GGA-PBE predicts that P substituting for C in Si4GeC3 (P-43m) (1 in 12) has a substitution energy E$_{sub}$ of -0.82 eV.
SevenNet-0 (machine-learned potential) predicts that the (111) surface of L12 La3In (Pm-3m) (8.8 Å film) has a specific surface energy of 0.50 J/m².
MS2 predicts that the (11-20) surface of Al2PAs (R3m) (17.9 Å film) has a conduction band minimum below the vacuum level of 4.39 eV.
DFT-LDA gives a thin (001)-oriented layer of TiRuSi (≈7-Å-thick layer with the outermost Si substituted by C, indices in the ordered crystal's lattice basis) a density of states N(E) averaged over approximately E$_{F}$ ± 0.2 eV of 0.711 states/eV per atom.
DFT-LDA gives a zinc-on-gallium substitution (site 2 of 2) in YScGa$_{4}$N$_{6}$ (Cm, No. 8) (8.33% Zn-doped) a net spin magnetisation per cell of 0.993 μ_B and a maximum spin magnetic moment on a single atom of 0.166 μ_B.
GGA-PBE predicts that a (110) film of Li (about 11 Å thick, with Mg for the outermost Li) has a density of states N(E) averaged over approximately E$_{F}$ ± 0.2 eV of 0.540 states/eV per atom.
DFT-LDA predicts that the (110) surface plane of Heusler Ni$_{2}$MnSn (Fm$\bar{3}$m, No. 225) (4.2-Å-thick slab) has a work function of 4.48 eV.
DFT-LDA predicts that the (100) surface plane of o-hafnium(IV) oxide (Pca2$_{1}$, No. 29) (5.3-Å-thick slab) (remark: doubtful: it includes the strain energy of another functional's geometry) has a specific surface energy of 1.76 J/m².
PBE+D3(BJ) gives an ultrathin sheet of PdNb$_{2}$S$_{6}$ (C2/m, No. 12) (1 layer thick) a density of states N(E) averaged over approximately E$_{F}$ ± 0.2 eV of 0.167 states/eV per atom.
r²SCAN gives rock-salt barium monoselenide (Fm$\bar{3}$m, No. 225) a V/N of 36.7 Å3/atom. When it is measured, the volume is 35.94 Å³/atom (diffraction).
DFT-LDA predicts that Sn$_{4}$S$_{5}$Se$_{3}$ (R3m, No. 160) has a calculated largest E$_{g}$ near the Fermi energy of 0.510 eV and a calculated energy of the lowest unoccupied state relative to the highest occupied state of 0.510 eV. In the lab, SnS1.25Se0.75 (alloy, P-3m1) shows an optical gap of 1.71 eV (300 K, piezoreflectance).
r²SCAN predicts that Mg$_{2}$Ti$_{3}$SnO$_{10}$ (Cm, No. 8) (remark: doubtful: it includes the strain energy of another functional's geometry) has a MgTi$_{2}$O$_{5}$–MgSn$_{2}$O$_{5}$ mixing energy (Cmcm endmembers as reference) of 18.65 meV per atom.
WC predicts that the (110) surface plane of hafnium zirconate (I4$_{1}$/a, No. 88) (3.6-Å-thick slab) has a calculated smallest valence-to-conduction band gap at the same k-point of 3.725 eV.
DFT-LDA gives a thin (0001)-oriented layer of copper (film thickness ~10 Å) a work function of 5.19 eV.
r²SCAN predicts that the (100) surface plane of Sn$_{3}$Se$_{2}$Te (Immm, No. 71) (4.4-Å-thick slab) has an ionization energy of 4.58 eV.
r²SCAN gives Hf3Rh3SiGe2 (P-6) a calculated electronic band gap of 0.00 eV.
GGA-PBE predicts that the (100) surface plane of IrSbTe (Pca2$_{1}$, No. 29) (12.8-Å-thick slab) has a conduction band minimum below the vacuum level of 4.49 eV.
PBE+D3 gives rutile magnesium difluoride (P4$_{2}$/mnm, No. 136) (with -2.4% equibiaxial strain applied parallel to (001)) a calculated largest E$_{g}$ near the Fermi energy of 7.166 eV and a calculated energy of the lowest unoccupied state relative to the highest occupied state of 7.166 eV. In experiments on unstrained MgF2 (P42/mnm), the band gap is 12.0 eV.
PET-OMat-S (machine-learned potential) predicts that the (0001) surface plane of 4H hexagonal metallic silver (7.0-Å-thick slab) has a specific surface energy of 0.72 J/m². In the lab, Ag (Fm-3m) shows a mean surface energy of 1.13 J/m² (solid-vapor interface).
r²SCAN gives a neutral missing tantalum atom in TaNbC$_{2}$ (P4/mmm, No. 123) (32-atom simulation cell) a density of states N(E) averaged over approximately E$_{F}$ ± 0.4 eV of 0.302 states/eV per atom.
PBE+D3(BJ) predicts that a sheet of ScBiSb2Te6 (Pm) (1 layer) (remark: doubtful) has an ionization energy of 5.35 eV.
GGA-PBE gives a thin (111)-oriented layer of cobalt disilicide (approx. thickness 9 Å, Ti instead of the outermost Si) a density of states N(E) averaged over approximately E$_{F}$ ± 0.2 eV of 0.805 states/eV per atom.
GGA-PBE gives CoNiAl$_{2}$ (P4/mmm, No. 123) a density of states N(E) averaged over approximately E$_{F}$ ± 0.2 eV of 0.462 states/eV per atom, an average electron speed at the Fermi level of 4.883 10⁵ m/s, a spin polarization near the Fermi level of 19.28 % and a maximum spin magnetic moment on a single atom of 0.520 μ_B.
DFT-LDA gives a phosphorus-on-oxygen substitution (site 2 of 3) in thortveitite-type magnesium diarsenate (14.3% P-doped) a net spin magnetisation per cell of 1.096 μ_B and a maximum spin magnetic moment on a single atom of 0.461 μ_B.
RPBE gives MoGaSi (P3$_{2}$12, No. 153) (remark: doubtful: it includes the strain energy of another functional's geometry) an enthalpy of formation of -0.25 eV/atom.
GGA-PBEsol predicts that a phosphorus-on-nitrogen substitution (site 3 of 3) in Zr$_{6}$CN$_{5}$ (P2/m, No. 10) (1 of 10 replaced) has a density of states N(E) averaged over approximately E$_{F}$ ± 0.4 eV of 0.310 states/eV per atom.
r²SCAN predicts that the (110) surface of AlN (F-43m) (15.5 Å film) has a specific surface energy of 2.52 J/m².
r2SCAN+D3(BJ) gives In$_{2}$TeSe (Cm, No. 8) a mean spacing of neighbouring layers of 8.718 Å.
DFT-LDA gives the neutral copper interstitial in InGa$_{2}$Al$_{3}$As$_{6}$ (Pm, No. 6) (pure-element reservoirs, 24-atom supercell) (remark: doubtful: it includes the strain energy of another functional's geometry) a formation energy of 1.55 eV.
GGA-PBEsol gives the (110) surface plane of Li$_{2}$AgAl (F$\bar{4}$3m, No. 216) (6.6-Å-thick slab) a work function of 3.78 eV.
MACE-MPA-0 (machine-learned potential) gives a neutral missing silicon atom in 2H-carborundum (48-atom supercell, C-rich conditions) a formation energy of 5.34 eV.
PW91 gives Li$_{2}$AgP (P6$_{3}$/mmc, No. 194) a density of states N(E) averaged over approximately E$_{F}$ ± 0.2 eV of 0.069 states/eV per atom.